Computed values

Q: What does r2SCAN meta-GGA give for Rh3Pd3Zn3InGa2 in Cmm2, orthorhombic (at 8 GPa)?
A: The density of states within about 0.4 eV of the Fermi level is 0.313 states/eV per atom.

Task: estimate the PET-OMat-S (machine-learned potential) result for Ti2IrAl5 in C222, orthorhombic.
Answer: volume 15 Å³ per atom

Q: What does HSE03 give for Zn5Ge in C2/m, monoclinic?
A: The calculated band gap is 0.0 eV.

Q: What does PET-OMat-S (machine-learned potential) give for CrB-type NbB (+4.5% (010) biaxial strain, out-of-plane dimension fixed)?
A: The lowest optical phonon at the zone centre (negative if imaginary) is 176.3 cm⁻¹.

Task: estimate the DFT-LDA result for ordered Ta2CSi0.5Ge0.5 in P-6m2, hexagonal.
Answer: formation energy -0.6 eV per atom

Q: What does DFT (PBEsol) give for Ag3PdNi in P2/m, monoclinic (remark: doubtful)?
A: The spin polarisation near the Fermi level is -14.02 %.

Task: estimate the HSE06+D3(BJ) result for SiP in R-3m, rhombohedral (biaxial ε∥ = -1%, (0001) plane).
Answer: calculated band gap 1.1 eV
Experimentally, unstrained SiP (Cmc21) has a band gap of 1.71 eV.

Task: estimate the r2SCAN meta-GGA result for AgCuHgGeSe4 in I-4 (+0.5% biaxial strain in the (100) plane).
Answer: energy relative to the unstrained cell 0.193 meV/atom and mean in-plane stress, positive in tension 0.256 GPa